Calculated properties

formula & symmetry & case & experiment & functional & remark & atomic volume [A^3/atom] \\
\hline
WLi intermetallic & Pmma, orthorhombic & - & - & r2SCAN & - & 16 \\
Mg$_{3}$ZnO$_{4}$ (magnesium zinc oxide) & R$\bar{3}$m, rhombohedral & - & - & PBEsol & - & 9 \\
NbP (niobium phosphide) & I4$_{1}$md, tetragonal & - & - & LDA & - & 16 \\
HfTi3O8 & Cm & +2.4% biaxial strain in the (001) plane & - & GFN1-xTB (tight binding) & - & 12 \\
GeSi$_{3}$C$_{4}$ & R3m, rhombohedral & external pressure of 20 GPa & - & PBEsol & - & 10 \\
ZnSnO$_{3}$ (zinc tin oxide) & Pnma, orthorhombic & - & - & r2SCAN & - & 11 \\
LaBiAl$_{2}$O$_{6}$ (lanthanum bismuth aluminum oxide) & I$\bar{4}$2m, tetragonal & - & - & SevenNet-0+D3(BJ) (machine-learned potential) & - & 11 \\
zinc-blende InP & - & under biaxial strain of +1% in the (001) plane & unstrained InP (F-43m): volume 25.27 Å³/atom (diffraction) & PET-OMAD-S+D3(BJ) (machine-learned potential) & - & 25 \\
CsMnCl$_{3}$ (cesium manganese chloride) & R3m, rhombohedral & - & volume 28.11 Å³/atom (diffraction) & PBEsol & - & 26 \\
Ba$_{3}$ZrTi$_{2}$Se$_{9}$ (barium zirconium titanium selenide) & P4mm, tetragonal & - & - & SevenNet-0 (machine-learned potential) & - & 28 \\
Chevrel-phase Mo$_{6}$PbS$_{8}$ & - & under biaxial strain of +3% in the (0001) plane & unstrained Mo6PbS8 (R-3): volume 18.63 Å³/atom (diffraction) & PBEsol & - & 19 \\
KAg3Se2 & C2/m & - & volume 23.98 Å³/atom (diffraction) & PBE & - & 25 \\
cubic BaZrO$_{3}$ & - & - & volume 14.73 Å³/atom (diffraction) & PW91 & - & 15 \\
Mo$_{4}$SSe$_{7}$ & Pm, monoclinic & uniaxial strain ∥ [100]: +1% & - & rVV10 & - & 21 \\
CoNi$_{2}$Sn$_{6}$ intermetallic & I4/mmm, tetragonal & under biaxial strain of -1.6% in the (001) plane & - & CHGNet 0.3.0 (machine-learned potential) & - & 20 \\
ZB GaAs & - & under biaxial strain of -1.2% in the (110) plane & unstrained GaAs (F-43m): volume 22.59 Å³/atom (diffraction) & PET-MAD-S 1.6 (machine-learned potential) & - & 22 \\
B20 CoSi & P2$_{1}$3, cubic & - & - & PBE & - & 11 \\
CdAl2HfO6 & P-3m1 & +3% biaxial strain in the (0001) plane & - & PBE & - & 12 \\
WMoTe$_{4}$ (tungsten molybdenum telluride) & C2/m, monoclinic & - & - & rev-vdW-DF2 & - & 25 \\
SiSbBr & P3m1 & - & - & LDA & - & 25 \\
SrPbTi2O6 & P4/mmm & P4/mmm order with 67% unlike pairs & - & PET-MAD-S 1.6+D3(BJ) (machine-learned potential) & doubtful: the cell's symmetry or starting geometry may have kept it from a lower structure & 12 \\
ScGaAl$_{2}$O$_{6}$ (scandium gallium aluminum oxide) & R3, rhombohedral & - & - & LDA & - & 9 \\
Pb2ZrTiO6 & Amm2 & -1% uniaxial strain along [100] & - & LDA & - & 13 \\
O3-KCrS$_{2}$ & - & under biaxial strain of -2.4% in the (0001) plane & unstrained KCrS2 (R-3m): volume 19.99 Å³/atom (diffraction) & SevenNet-0 (machine-learned potential) & - & 20 \\
NiWO4 & P2/c & +1.5% uniaxial strain along [001] & unstrained NiWO4 (P2/c): volume 10.65 Å³/atom (diffraction) & PET-OMat-S (machine-learned potential) & - & 11 \\
MnFe$_{2}$CoNi$_{8}$ intermetallic & P4/mmm, tetragonal & uniaxial strain ∥ [001]: -4.5% & - & PBE & - & 11 \\
In$_{2}$GaN$_{3}$ (indium gallium nitride) & Cm, monoclinic & uniaxial strain ∥ [001]: -2.4% & - & GFN1-xTB (tight binding) & - & 16 \\
Fe2PtNi & Cmmm & - & - & EAM (force field) & - & 12 \\
TiSiC$_{2}$ & R3m, rhombohedral & uniaxial strain ∥ [0001]: +0.8% & - & r²SCAN+D3(BJ)-ATM & - & 12 \\
HfO2 & P42/nmc & - & HfO2 (P21/c): volume 11.53 Å³/atom (diffraction) & PBE & - & 11 \\
In$_{4}$YSc$_{3}$N$_{8}$ (indium yttrium scandium nitride) & P3m1, trigonal & - & - & SevenNet-0 (machine-learned potential) & - & 16 \\
MgZnO$_{2}$ (magnesium zinc oxide) & Pmn2$_{1}$, orthorhombic & under biaxial strain of -1% in the (001) plane & - & PET-OMAD-S (machine-learned potential) & - & 12 \\